Calculated properties

According to GGA-PBE, Pb3NiP4 in I-42m (under 4 GPa pressure) has a unit cell dimension a of 5.791 Å, a lattice parameter c of 11.67 Å, a density of 6.827 g/cm3 and a mean nearest-neighbour (NN) spacing of 2.341 Å.
At the GGA-PBEsol level, Zr2NO in R-3m (under 2.5 GPa pressure) shows a unit cell dimension a of 3.206 Å, a lattice parameter c of 15.78 Å, a density of 7.536 g/cm3, a mean nearest-neighbour (NN) spacing of 2.247 Å, a minimum first-shell distance around O of 2.322 Å and a largest O–ligand distance in the first coordination shell of 2.322 Å.
According to GGA-PBE, Ba3HfZr2O9 in Cmmm has a unit cell dimension a of 5.974 Å, a unit-cell parameter b of 17.92 Å, a lattice parameter c of 4.224 Å, a density of 6.732 g/cm3, a mean nearest-neighbour (NN) spacing of 2.281 Å and a minimum first-shell distance around O of 2.098 Å.
According to GGA-PBEsol, MnSe in R-3m has a unit cell dimension a of 3.752 Å, a lattice parameter c of 9.150 Å, a density of 5.979 g/cm3, a mean nearest-neighbour (NN) spacing of 2.649 Å, a minimum first-shell distance around Se of 2.649 Å and a largest Se–ligand distance in the first coordination shell of 2.649 Å. When MnSe (Fm-3m) is measured, the density is 5.45 g/cm³.
At the PBE+D3(BJ) level, FePSe3 in R-3 ((0001) plane strained biaxially by -2.4%) (remark: doubtful) shows a unit cell dimension a of 6.012 Å, a lattice parameter c of 17.78 Å, a density of 5.796 g/cm3, a mean nearest-neighbour (NN) spacing of 2.280 Å, a minimum first-shell distance around P of 2.163 Å and a largest P–ligand distance in the first coordination shell of 2.289 Å.
At the GGA-PBEsol level, Co3Nb2Ta in P4/mmm (non-spin-polarized) shows a unit cell dimension a of 2.765 Å, a lattice parameter c of 10.69 Å, a density of 11.04 g/cm3 and a mean nearest-neighbour (NN) spacing of 2.635 Å.
At the r²SCAN level, Sr3HfTiO7 in I4mm shows a unit cell dimension a of 4.018 Å, a lattice parameter c of 20.58 Å, a density of 6.010 g/cm3, a mean nearest-neighbour (NN) spacing of 2.133 Å, a minimum first-shell distance around Sr of 2.442 Å and a largest Sr–ligand distance in the first coordination shell of 2.899 Å.
At the GGA-PBEsol level, CaH2 in Fm-3m shows a unit cell dimension a of 5.367 Å, a density of 1.808 g/cm3, a mean nearest-neighbour (NN) spacing of 2.324 Å, a minimum first-shell distance around H of 2.324 Å and a largest H–ligand distance in the first coordination shell of 2.324 Å. Measurements on CaH2 (distorted PbCl2 type, Pnma) find a density of 1.9 g/cm³.
At the GGA-PBE level, simple cubic Bi shows a unit cell dimension a of 3.275 Å, a density of 9.877 g/cm3 and a mean nearest-neighbour (NN) spacing of 3.275 Å. Measurements on Bi (native bismuth, R-3m) find a density of 9.8 g/cm³.
According to GGA-PBE, FeReAs in P-62m (under 10 GPa pressure) has a unit cell dimension a of 5.847 Å, a lattice parameter c of 3.864 Å, a density of 13.80 g/cm3, a mean nearest-neighbour (NN) spacing of 2.314 Å, a minimum first-shell distance around Fe of 2.226 Å and a largest Fe–ligand distance in the first coordination shell of 2.865 Å.
At the GGA-PBEsol level, Ga2AgLiO4 in P3m1 (-1.2% uniaxial strain parallel to [0001]) shows a unit cell dimension a of 3.137 Å, a lattice parameter c of 22.39 Å, a density of 5.539 g/cm3, a mean nearest-neighbour (NN) spacing of 1.885 Å, a minimum first-shell distance around Li of 1.899 Å and a largest Li–ligand distance in the first coordination shell of 2.012 Å.
At the GGA-PBEsol level, FePI in Pmn2_1 (+2% uniaxial strain parallel to [010]) shows a unit cell dimension a of 3.517 Å, a lattice parameter c of 5.847 Å, a density of 6.628 g/cm3, a mean nearest-neighbour (NN) spacing of 2.355 Å and a strain averaged over the two transverse directions of -0.467 %.
According to GGA-PBE, HfZrMo2N4 in P-6m2 (-2% biaxial strain in the (0001) plane) has a unit cell dimension a of 2.905 Å, a lattice parameter c of 23.67 Å, a density of 9.938 g/cm3, a mean nearest-neighbour (NN) spacing of 2.191 Å, a minimum first-shell distance around Hf of 2.311 Å and a largest Hf–ligand distance in the first coordination shell of 2.311 Å.
At the GGA-PBE level, PtPdGeSi in Pm shows a unit cell dimension a of 5.763 Å, a unit-cell parameter b of 3.602 Å, a lattice parameter c of 6.157 Å, a density of 10.45 g/cm3, a mean nearest-neighbour (NN) spacing of 2.484 Å and a lattice parameter β (conventional cell) of 90.03 degrees.
According to GGA-PBEsol, Pt2Mo-type MoNi2 in Immm (+1% biaxial strain in the (001) plane) has a unit cell dimension a of 2.616 Å, a unit-cell parameter b of 3.650 Å, a lattice parameter c of 7.562 Å, a density of 9.812 g/cm3, a mean nearest-neighbour (NN) spacing of 2.504 Å and a minimum first-shell distance around Ni of 2.504 Å.
According to GGA-PBE, a two-dimensional crystal of W2SSe3 has a unit cell dimension a of 3.278 Å, a unit-cell parameter b of 11.70 Å, a mean nearest-neighbour (NN) spacing of 2.524 Å, a z_max − z_min of the atomic positions of 3.838 Å, a minimum first-shell distance around W of 2.467 Å and a largest W–ligand distance in the first coordination shell of 2.815 Å.
According to GGA-PBEsol, K2NiF4-type MnRb2F4 has a unit cell dimension a of 4.213 Å, a lattice parameter c of 13.73 Å, a density of 4.114 g/cm3, a mean nearest-neighbour (NN) spacing of 2.290 Å, a minimum first-shell distance around Mn of 2.094 Å and a largest Mn–ligand distance in the first coordination shell of 2.106 Å. Measurements on it find a = 4.229 Å (K2NiF4 type, single crystal, 300 K, X-ray diffraction) and a density of 3.987 g/cm³ (K2NiF4 type, X-ray density).
At the GGA-PBE level, TiHf3N4 in Pm-3m shows a unit cell dimension a of 4.486 Å, a density of 11.76 g/cm3 and a mean nearest-neighbour (NN) spacing of 2.243 Å.
According to GGA-PBEsol, AuMgNa4 in I422 ((110) plane strained biaxially by +3%) has a unit cell dimension a of 7.878 Å, a lattice parameter c of 5.558 Å, a density of 3.019 g/cm3, a mean nearest-neighbour (NN) spacing of 3.098 Å, a minimum first-shell distance around Mg of 2.779 Å and a largest Mg–ligand distance in the first coordination shell of 2.779 Å.
According to r²SCAN, MoW3O12 in Amm2 has a unit cell dimension a of 5.311 Å, a unit-cell parameter b of 10.62 Å, a lattice parameter c of 7.964 Å, a density of 6.206 g/cm3, a mean nearest-neighbour (NN) spacing of 1.820 Å and a minimum first-shell distance around O of 1.720 Å.
According to GGA-PBE, WTaN2 in Pmm2 ((100) plane strained biaxially by -3%) has a unit cell dimension a of 2.935 Å, a unit-cell parameter b of 2.825 Å, a lattice parameter c of 4.891 Å, a density of 16.08 g/cm3, a mean nearest-neighbour (NN) spacing of 2.191 Å and a minimum first-shell distance around W of 2.187 Å.
According to GGA-PBE, GeHf3O8 in Pmmm has a unit cell dimension a of 3.158 Å, a unit-cell parameter b of 6.731 Å, a lattice parameter c of 6.804 Å, a density of 8.451 g/cm3 and a mean nearest-neighbour (NN) spacing of 2.031 Å.
At the GGA-PBEsol level, C2Si3 in Cm (-2.4% uniaxial strain parallel to [100]) shows a unit cell dimension a of 16.69 Å, a unit-cell parameter b of 3.148 Å, a lattice parameter c of 4.646 Å, a density of 3.051 g/cm3, a mean nearest-neighbour (NN) spacing of 1.824 Å and a minimum first-shell distance around C of 1.562 Å.
At the GGA-PBE level, Mn2LaBaSb4 in I4mm ((110) plane strained biaxially by +1.2%) shows a unit cell dimension a of 4.448 Å, a lattice parameter c of 23.25 Å, a density of 6.306 g/cm3, a mean nearest-neighbour (NN) spacing of 3.015 Å, a minimum first-shell distance around Ba of 3.579 Å and a largest Ba–ligand distance in the first coordination shell of 4.448 Å.
According to GGA-PBE, SnGe9 in Imm2 has a unit cell dimension a of 4.140 Å, a unit-cell parameter b of 20.70 Å, a lattice parameter c of 5.855 Å, a density of 5.112 g/cm3 and a mean nearest-neighbour (NN) spacing of 2.513 Å.
At the PBE+D3(BJ) level, GaIn3Se2S2 in P3m1 shows a unit cell dimension a of 3.879 Å, a lattice parameter c of 16.26 Å, a density of 4.986 g/cm3, a mean nearest-neighbour (NN) spacing of 2.550 Å, a minimum first-shell distance around In of 2.533 Å and a largest In–ligand distance in the first coordination shell of 2.781 Å.
According to GGA-PBE, HfZr3O8 in P1 (-3% uniaxial strain along [001]) has a unit cell dimension a of 5.179 Å, a unit-cell parameter b of 5.286 Å, a lattice parameter c of 5.204 Å, a density of 6.848 g/cm3, a mean nearest-neighbour (NN) spacing of 2.097 Å and a minimum first-shell distance around Hf of 2.059 Å.
According to GGA-PBEsol, W3Ge2Si4 in Fmm2 (+1.2% uniaxial strain parallel to [010]) has a unit cell dimension a of 4.579 Å, a unit-cell parameter b of 13.92 Å, a lattice parameter c of 7.931 Å, a density of 10.63 g/cm3, a mean nearest-neighbour (NN) spacing of 2.613 Å and a minimum first-shell distance around W of 2.614 Å.
At the GGA-PBEsol level, Gd2O2Te in I4/mmm shows a unit cell dimension a of 3.925 Å, a lattice parameter c of 12.44 Å, a density of 8.216 g/cm3 and a mean nearest-neighbour (NN) spacing of 2.490 Å. As measured, it has a = 3.962, c = 12.532 Å (X-ray diffraction).
At the r²SCAN level, Mo5W3N8 in P-6m2 (under 20 GPa pressure) shows a unit cell dimension a of 2.800 Å, a lattice parameter c of 22.67 Å, a density of 12.34 g/cm3, a mean nearest-neighbour (NN) spacing of 2.129 Å, a minimum first-shell distance around Mo of 2.108 Å and a largest Mo–ligand distance in the first coordination shell of 2.178 Å.
According to GGA-PBEsol, Hf3Mo2CrN6 in P3m1 (+2% uniaxial strain along [11-20]) (remark: not the ground state) has a unit cell dimension a of 2.966 Å, a lattice parameter c of 16.62 Å, a density of 11.20 g/cm3, a mean nearest-neighbour (NN) spacing of 2.181 Å, a minimum first-shell distance around Hf of 2.208 Å and a largest Hf–ligand distance in the first coordination shell of 2.276 Å.
At the GGA-PBE level, rutile TiO2 shows a unit cell dimension a of 4.646 Å, a lattice parameter c of 2.965 Å, a density of 4.144 g/cm3, a mean nearest-neighbour (NN) spacing of 1.959 Å, a minimum first-shell distance around Ti of 1.959 Å and a largest Ti–ligand distance in the first coordination shell of 2.005 Å. Experimentally, it has a = 4.584, c = 2.953 Å (rutile) and a density of 4260 kg/m³, or 4.26 g/cm³ (rutile, 298 K).